Calculated properties

Calculations on double perovskite La2FeCoO6 (space group R-3) with HSEsol yield a magnetic moment of 0.50 μB/atom.
With PBEsol, we obtain for the (100) face of tetragonal ErMn2Ge2 (space group I4/mmm) (slab thickness = 5.8 Å) a magnetic moment of 1.42 μB/atom.
Calculations on tetragonal UIrSi3 (space group I4mm) with HSE06 yield a magnetic moment of 0.49 μB/atom. As measured, UIrSi3 (I4mm) has a saturation moment per atom of 0.132 μB (single crystal, in a saturating field, along c, 2 K, magnetisation).
With LDA, we obtain for a (110) film of MoMn2Al (about 8 Å thick, with Sn for the outermost Al) a magnetic moment of 0.44 μB/atom.
With PBEsol, we obtain for the (110) face of tetragonal CoNi3Cu2 (space group P4mm) (slab thickness = 7.0 Å) a magnetic moment of 0.56 μB/atom.
With LDA, we obtain for the (110) face of cubic TiFe2Ga (space group Fm-3m) (slab thickness = 4.1 Å) a magnetic moment of 0.48 μB/atom.
Calculations on the (101) face of tetragonal UCuSb2 (space group P4/nmm) (slab thickness = 3.9 Å) with PBEsol yield a magnetic moment of 0.69 μB/atom.
Calculations on the (010) face of orthorhombic Cr5Fe3 (space group Cmmm) (slab thickness = 5.9 Å) with EV93 (remark: doubtful) yield a magnetic moment of 1.07 μB/atom.
Calculations on the (10-10) face of hexagonal NbCrP (space group P-62m) (slab thickness = 22.1 Å) with PBEsol yield a magnetic moment of 0.05 μB/atom.
Calculations on tetragonal Ti4CrN5 (space group I4/mmm) with HISS (remark: not the ground state) yield a magnetic moment of 0.23 μB/atom.
With HSE06, we obtain for double perovskite Ba2NiMoO6 a magnetic moment of 0.20 μB/atom.
Calculations on monoclinic MoTlOCl4 (space group C2) with MS-PBEl yield a magnetic moment of 0.14 μB/atom.
With PBEsol, we obtain for CoNiRu2Cu3 (space group Imm2) a magnetic moment of 0.12 μB/atom.
With HSE06, we obtain for tetragonal Ni8Al (space group I4/mmm) a magnetic moment of 0.61 μB/atom.
Calculations on the (10-10) face of hexagonal Co2Pd (space group P-62m) (slab thickness = 11.7 Å) with HSEsol (remark: doubtful: the cells may be in different spin or electronic states, so their differences needn't come from the stated change) yield a magnetic moment of 1.46 μB/atom.
Calculations on the (110) face of tetragonal MgFe4Rh5 (space group P4/mmm) (slab thickness = 6.3 Å) with HSE06 yield a magnetic moment of 1.85 μB/atom.
Calculations on tetragonal HoCo2Si2 (space group I4/mmm) with PBEsol+U+SOC yield a magnetic moment of 0.79 μB/atom.
With PBEsol, we obtain for the (100) face of tetragonal NbFeNi2 (space group I4/mmm) (slab thickness = 7.2 Å) a magnetic moment of 0.40 μB/atom.
Calculations on rhombohedral Ba3Fe2O8 (space group R-3m) with HSE06 yield a magnetic moment of 0.46 μB/atom.
With r²SCAN, we obtain for the (100) face of tetragonal MnCo4 (space group I4/m) (slab thickness = 8.2 Å) a magnetic moment of 2.27 μB/atom.
Calculations on the (11-20) face of trigonal RbMgCrF6 (space group P312) (slab thickness = 5.2 Å) with HSE06 yield a magnetic moment of 0.33 μB/atom.
With PBEsol, we obtain for the (11-20) face of rhombohedral FeIr2Pd (space group R3m) (slab thickness = 5.4 Å) a magnetic moment of 0.70 μB/atom.
With r²SCAN, we obtain for the (100) face of tetragonal Ni3Fe (space group P4/nmm) (slab thickness = 7.3 Å) a magnetic moment of 1.29 μB/atom.
Calculations on the (101) face of tetragonal BaFe2Si2 (space group I4/mmm) (slab thickness = 11.4 Å) with HSE06 yield a magnetic moment of 0.91 μB/atom.
With WC, we obtain for cubic Sr2ZrMnO6 (space group Fm-3m) (remark: not the ground state) a magnetic moment of 0.30 μB/atom.
With LDA, we obtain for the (11-20) face of trigonal BaIrGeO6 (space group P312) (slab thickness = 10.2 Å) (remark: not the ground state) a magnetic moment of 0.14 μB/atom.
Calculations on HfZrVSe6 (space group R3) with r²SCAN+D3(BJ) (remark: doubtful: the cells may be in different spin or electronic states, so their differences needn't come from the stated change) yield a magnetic moment of 0.12 μB/atom.
With PBEsol, we obtain for the (001) surface of K2NiF4-type K2CoF4 (space group I4/mmm) (6.5 Å film) a magnetic moment of 0.43 μB/atom.
Calculations on HfVW2O10 (space group Cm) with SCAN+rVV10 yield a magnetic moment of 0.05 μB/atom.
Calculations on ErPd2Si2 (space group I4/mmm) with HSE12s yield a magnetic moment of 0.61 μB/atom. Measurements on ErPd2Si2 (I4/mmm) find a saturation moment per atom of 1.52 μB (single crystal, in a saturating field, along c, 1.8 K, vibrating-sample magnetometry at 120 kOe along the easy c axis).
With PBEsol, we obtain for CrPt5 (space group Cm) a magnetic moment of 0.35 μB/atom.
With HSE12s, we obtain for the (001) surface of Fe4Pt3Pd2 (space group C2/m) (7.7 Å film) a magnetic moment of 1.73 μB/atom.